At the GW (G0W0 from LDA) level, rock-salt RbI (space group Fm-3m) shows a computed band gap of 5.88 eV. In the lab, RbI (Fm-3m) shows a band gap of 6.1 eV (rocksalt).
According to r²SCAN, Ga2PAs (space group P3m1) has a volume of 21.4 Å³/atom.
At the PBE+rVV10L level, Ba2ZrPbO6 (space group Fm-3m) (-2% biaxial strain in the (001) plane) shows a mean electron mass of 0.37 m_e.
According to AM05, grattarolaite (Fe3PO7) (space group R3m) (remark: not the ground state) has a largest spin moment on one atom of 4.030 μB. Experiment gives it an ordered moment of 4.14 μB (rhombohedral, for Fe, neutron powder diffraction).
According to GGA-PBEsol, Sr2HfSiO6 (space group P4/mmm) (5 GPa) (remark: doubtful) has a hole mass (harmonic mean over directions) of 1.229 m_e.
At the PBE+D3(BJ) level, CdSnO2 (space group P4mm) (remark: doubtful) shows a volume of 17.0 Å³/atom.
At the optB88-vdW level, CaPdCoAs2 (space group P-4m2) shows a density of states within about 0.4 eV of the Fermi level of 0.681 states/eV per atom and a largest spin moment on one atom of 1.173 μB.
At the GGA-PBEsol level, HfNbN2 (space group P-6m2) (at 10 GPa) shows a lowest optical phonon at the zone centre (negative if imaginary) of 155.1 cm⁻¹.
At the LDA level, CaZrCo4Si4 (space group C2/m) (remark: doubtful: the average over energy may be far from the value at the Fermi level itself, and can even change the other way) shows a density of states within about 0.2 eV of the Fermi level of 0.556 states/eV per atom.
According to PBE+D3(BJ), a free-standing 2D crystal of HgSbSeS2 has an electron affinity of 4.79 eV.
At the GGA-PBEsol level, CaPbZrTiO6 (space group Pm) ((010) biaxial strain, ε = +2%) shows a volume of 13.7 Å³/atom.
At the SevenNet-l3i5 (machine-learned potential) level, CoNiAl (space group F-43m) shows a longitudinal speed of sound in a polycrystal of 5.474 km/s, a transverse speed of sound in a polycrystal of 2.205 km/s and an elastic Debye temperature of 313.2 K.
At the r²SCAN level, ZrTaCN (space group P4/mmm) shows a density of states within about 0.2 eV of the Fermi level of 0.320 states/eV per atom and a mean Fermi velocity of 9.013 10⁵ m/s.
At the PBEsol+D3(BJ) level, ZnTe (space group F-43m) shows a shear modulus (Hill average) of 24.85 GPa, a Young's modulus (Hill average) of 64.95 GPa, an elastic constant C11 of 77.04 GPa, an elastic constant C12 of 45.60 GPa and an elastic constant C44 of 33.77 GPa. In experiments on it, the shear modulus is 23.5 GPa, the Young's modulus is 61.1 GPa, the C11 is 71.5 GPa (cubic, single crystal, 298 K), the C12 is 40.9 GPa (cubic) and the C44 is 31.2 GPa (cubic).
According to GGA-PBE, YScSi2O7 (space group C2) ((001) biaxial strain, ε = +1.5%) has an energy relative to the unstrained cell of 3.497 meV/atom and a mean in-plane stress, positive in tension of 3.163 GPa.
According to PW91, Pb3HfTi2O9 (space group P-3m1) (remark: doubtful: it includes the strain energy of another functional's geometry) has an energy of formation of -2.38 eV/atom.